1. MnFeCo₂Ni₄ (space group Pmm2, no. 25), +0.5% (010) biaxial strain: MEAM (force field) volume 11.3 Å³/atom
2. FeCo₆Pt₇ (space group P4/mmm, no. 123), at p = 5 GPa: PET-OMat-S (machine-learned potential) volume 12.7 Å³/atom
3. CuSbSe₂ (space group R3m, no. 160), at p = 0.5 GPa: DFT-PBE change in volume -1.549 %
4. HfSnC₂ (space group P3m1, no. 156): PET-OMat-S (machine-learned potential) volume 16.2 Å³/atom
5. MgCr₂F₁₀ (space group C2, no. 5): DFT-r2SCAN net magnetic moment 0.00 μB/atom
6. Pb₃ZrTi₂O₉ (space group Cmmm, no. 65): SevenNet-0+D3(BJ) (machine-learned potential) formation energy -2.41 eV/atom
7. gamma-HMnO2 (space group P21/c), at 4 GPa: MACE-MPA-0 (machine-learned potential) volume 8.6 Å³/atom; vs observed: HMnO2 (P21/c) at ambient pressure: volume 8.45 Å³/atom (diffraction)
8. PbSnAs₂ (space group R3m, no. 160): PBE+D3(BJ) volume 33.8 Å³/atom